Calculated properties

Experiment gives Zn (P63/mmc) a volume of 15.21 Å³/atom (diffraction). PBEsol gives hcp Zn (space group P63/mmc) a volume of 14.4 Å³/atom.

LDA predicts that beta-AlLi has a volume of 15.2 Å³/atom.

r2SCAN gives orthorhombic Hf2CSi (space group Pmmn) (at 3 GPa) a longest distance from Hf to its first shell of neighbours of 2.261 Å and a change in volume of -1.838 %.

LDA predicts that BeZnSe2 (space group P3m1) (remark: doubtful: it includes the strain energy of another functional's geometry) has an energy of formation of -0.62 eV/atom.

SevenNet-l3i5 (machine-learned potential) gives tetragonal NbInBa2O6 (space group P4/mmm) (-0.5% biaxial strain in the (001) plane) a volume of 14.9 Å³/atom.

AM05 gives rhombohedral CuNiCo2 (space group R3m) a density of states within about 0.2 eV of the Fermi level of 0.883 states/eV per atom, a mean Fermi velocity of 3.222 10⁵ m/s, a spin polarisation near the Fermi level of -59.03 % and a largest spin moment on one atom of 1.571 μB.

PET-OMAD-S+D3(BJ) (machine-learned potential) gives trigonal ordered WSe1.25Te0.75 (space group P3m1) (-2.4% biaxial strain in the (0001) plane) an energy relative to the unstrained cell of 17.09 meV/atom and a mean in-plane stress, positive in tension of -5.740 GPa.

PBE gives L12 Ru3Nb (space group Pm-3m) a density of states within about 0.2 eV of the Fermi level of 1.085 states/eV per atom and a mean Fermi velocity of 5.006 10⁵ m/s.

r2SCAN+D3(BJ) gives trigonal Ga2InN2As (space group P3m1) a density of states within about 0.2 eV of the Fermi level of 0.099 states/eV per atom.

WC predicts that tetragonal CaBaOSe (space group P4/mmm) (at 1.5 GPa) has a theoretical band gap of 1.43 eV.

MACE-MPA-0 (machine-learned potential) predicts that cubic ordered Hf0.5Zr0.5W2 (space group F-43m) (+1.5% biaxial strain in the (001) plane) has a volume of 18.9 Å³/atom.

PBE gives Al3InN4 (space group Pm-3m) a theoretical band gap of 2.17 eV.

PBE+D3(BJ) gives trigonal WNbS2Te2 (space group P3m1) an energy of formation of -0.61 eV/atom.

vdW-DF-cx predicts that orthorhombic ZnNb3 (space group Pmm2) has an energy of formation of 0.09 eV/atom.

LDA gives Au8O3S (space group P-42m) (+1.6% biaxial strain in the (001) plane, other dimensions held) a hole mass (harmonic mean over directions) of 0.710 m_e.

GW (G₀W₀@PBE) predicts that tetragonal TaNaSO2 (space group P4/mmm) (+1% biaxial strain in the (110) plane) has a theoretical smallest direct gap of 2.352 eV.